How well do first-principles methods describe orthorhombic KSCN?

### Static dielectric constant
| source | value | notes |
|---|---|---|
| r2SCAN | 5.6 | calculated |
| PBEsol | 6.225 | calculated |
| experiment | 7.9 | 295 K, dielectric measurement at 2 MHz |

### Density
| source | value | notes |
|---|---|---|
| PBEsol | 1.968 g/cm³ | calculated |
| r2SCAN | 1.92 g/cm³ | calculated |
| HSE06 | 1.84 g/cm³ | calculated |
| r²SCAN+rVV10 | 2 g/cm³ | calculated |
| experiment | 1.89 g/cm³ | 293 to 298 K |
| experiment | 1.886 g/cm³ | orthorhombic |
| experiment | 1.88 g/cm³ | 298 K |

### Volume
| source | value | notes |
|---|---|---|
| PBEsol | 20.5 Å³/atom | calculated |
| PET-OMat-S (machine-learned potential) | 22.25 Å³/atom | calculated |
| LAK | 20.39 Å³/atom | calculated |
| MACE-MPA-0 (machine-learned potential) | 22.21 Å³/atom | calculated |
| r²SCAN+rVV10 | 20.18 Å³/atom | calculated |
| HSE06 | 21.95 Å³/atom | calculated |
| vdW-DF | 22.42 Å³/atom | calculated |
| PET-OMAD-S (machine-learned potential) | 20.52 Å³/atom | calculated |
| LDA | 18.56 Å³/atom | calculated |
| CHGNet 0.3.0 (machine-learned potential) | 22.48 Å³/atom | calculated |
| r2SCAN | 20.96 Å³/atom | calculated |
| SevenNet-0 (machine-learned potential) | 22.25 Å³/atom | calculated |
| experiment | 20.93 Å³/atom | diffraction |